Calculated properties

- Co2AgCu2 [R-3m], -1.2% biaxial strain in the (0001) plane: EAM (force field) average volume per atom 13 Å^3/atom
- Pt2Pd2GeSi3 [Pm], -2% biaxial strain in the (001) plane: DFT-PBEsol average volume per atom 15 Å^3/atom
- ordered In0.5Ga0.5S [R3m]: r2SCAN+D3(BJ) average volume per atom 24 Å^3/atom
- BaTiO3 [I4/m]: DFT-PBE average volume per atom 16 Å^3/atom; vs measured: BaTiO3 (R3m): volume 12.84 Å³/atom (diffraction)
- Ga2AlSb3 [Imm2]: DFT-PBEsol average volume per atom 29 Å^3/atom
- anti-K2NiF4-type Ca4P2O: r2SCAN+rVV10 average volume per atom 21 Å^3/atom
- ordered Si0.5Ge0.5O2 [Pnc2]: DFT-r2SCAN average volume per atom 8 Å^3/atom
- HgTiO2Cl2 [Pmm2]: MACE-MPA-0+D3(BJ) (machine-learned potential) average volume per atom 19 Å^3/atom
- RuCoPd2Si8 [P4mm]: DFT-PBE average volume per atom 15 Å^3/atom
- TiWAl [P-6m2], at 5 GPa: DFT-PBEsol average volume per atom 15 Å^3/atom
- ordered Al0.5In0.5 [Fd-3m]: PET-OMAD-S (machine-learned potential) average volume per atom 21 Å^3/atom
- MgGa5P4 [R3m]: RPBE average volume per atom 23 Å^3/atom